Simulation summary

compound & symmetry & case & expt. & method & remark & result \\
\hline
YAlGa$_{2}$N$_{4}$ & No. 160 & - & - & PET-MAD-S 1.6 (machine-learned potential) & - & compression modulus 223 GPa \\
FePdAgIn & F-43m & at 2 GPa & - & GGA-PBEsol & - & lattice parameter along the a axis 6.305 angstrom; density ρ 10.20 g/cm3; avg. NN distance r$_{NN}$ 2.730 angstrom; shortest bond length from Ag to its first coordination sphere 2.730 angstrom; largest Ag–ligand distance in the first coordination shell 2.730 angstrom; relative change in volume ΔV/V$_{0}$ -1.382 % \\
ZnSiO3 & R32 & +2% biaxial strain in the (0001) plane, other dimensions held & - & SevenNet-l3i5 (machine-learned potential) & - & strain-induced change in total energy 11.18 meV/atom; mean in-plane stress σ$_{∥}$ (positive = tensile) 9.349 GPa \\
ZrSSe & - & sheet, on the lattice of PtSSe & - & HSE & - & calculated E$_{gap}$ 1.04 eV \\
ZrGeSiO$_{6}$ & No. 3 & - & - & r²SCAN & - & shortest bond length from O to its first coordination sphere 1.616 angstrom; largest O–ligand distance in the first coordination shell 1.951 angstrom \\
CoNiI$_{4}$ & No. 12 & (100) biaxial strain, ε = +2% & - & rev-vdW-DF2 & - & volume per atom 28.5 Å^3/atom \\
Pb$_{5}$Zr$_{3}$Sn$_{2}$O$_{15}$ & No. 160 & - & - & GGA-PBE & doubtful & hole effective mass (harmonic mean over directions) 1.883 m0 \\
LiNbO3-type lithium tantalate & - & +1.5% uniaxial deformation along [11$\bar{2}$0] & - & r²SCAN & without LO-TO splitting & highest Γ-point phonon frequency 915 cm⁻¹ \\
HfW$_{2}$VN$_{2}$ & No. 99 & - & - & SevenNet-0 (machine-learned potential) & - & E$_{f}$ -0.70 eV atom⁻¹ \\
LuGa2AlO6 & Cm & - & - & HSE06@PBE & - & calculated E$_{gap}$ 4.42 eV \\
SnGe$_{3}$ & No. 115 & uniaxial [110] strain of +2%, laterally clamped & - & DFT-LDA & - & near-Fermi-level density of states (DOS, window half-width ≈ 0.2 eV) 0.060 states/eV per atom; strain-induced change in total energy 3.004 meV/atom; uniaxial normal stress (compression negative) 1.937 GPa \\
Ge$_{7}$Si$_{3}$ & No. 160 & - & - & PET-OMat-S (machine-learned potential) & - & E$_{f}$ 0.02 eV atom⁻¹ \\
CsW$_{2}$O$_{6}$ & No. 227 & (001) biaxial strain, ε = -1% & - & GGA-PBE & - & volume per atom 15.6 Å^3/atom \\
Sr$_{3}$Ru$_{2}$SnO$_{9}$ & No. 65 & +1.5% biaxial (001) strain at constant perpendicular cell length & - & GGA-PBEsol & - & net magnetization 0.27 μ_B/atom \\
Mg$_{2}$ScVO$_{6}$ & No. 9 & - & - & GGA-PBE & doubtful & conduction-band effective mass 6.85 m0 \\
WTe$_{2}$ (tungsten ditelluride) & - & 2D form & - & HSE & - & calculated E$_{gap}$ 1.73 eV \\
zincospiroffite (Zn$_{2}$Te$_{3}$O$_{8}$) & - & (001) biaxial strain, ε = +1% & - & PET-OMat-S (machine-learned potential) & - & strain-induced change in total energy 0.863 meV/atom; mean in-plane stress σ$_{∥}$ (positive = tensile) 0.892 GPa \\
TaNbO$_{5}$ & No. 31 & +1% uniaxial deformation along [001] & - & r2SCAN+rVV10 & - & calculated lowest direct band-gap energy E$_{dir}$ 3.200 eV \\
HfNb4C2N3 & R3m & at 16 GPa & - & GGA-PBEsol & - & lattice parameter along the a axis 3.084 angstrom; cell parameter along the c axis 37.91 angstrom; density ρ 9.826 g/cm3; avg. NN distance r$_{NN}$ 2.169 angstrom; shortest bond length from N to its first coordination sphere 2.152 angstrom; largest N–ligand distance in the first coordination shell 2.216 angstrom \\
fluorite-type PtSn$_{2}$ & No. 225 & - & volume = 22.19 Å³/atom (diffraction) & GGA-PBE & - & volume per atom 23.4 Å^3/atom \\
Mo3AlC2 & P63/mmc & - & - & GGA-PBEsol & - & near-Fermi-level density of states (DOS, window half-width ≈ 0.4 eV) 0.714 states/eV per atom \\
Br2Cl3F3 & Cm & -3.6% uniaxial strain along [010] & - & DFT-LDA & doubtful: it relaxed to a cell whose proportions differ from the given one's by over 8% & volume per atom 18.2 Å^3/atom \\
CoPd3Cu2Sn6 & P-3m1 & - & - & GGA-PBEsol & - & density ρ 9.024 g/cm3; avg. NN distance r$_{NN}$ 2.614 angstrom; lattice parameter along the a axis 4.048 angstrom; cell parameter along the c axis 15.79 angstrom; Pd-site bond length averaged over the 8 nearest neighbours 2.719 angstrom \\
Ba$_{2}$AlNbO$_{6}$ (barium aluminum niobate) & No. 123 & - & - & GGA-PBEsol & - & density ρ 6.424 g/cm3; avg. NN distance r$_{NN}$ 2.125 angstrom; lattice parameter along the a axis 3.993 angstrom; cell parameter along the c axis 7.952 angstrom; Al-site bond length averaged over the 6 nearest neighbours 2.002 angstrom \\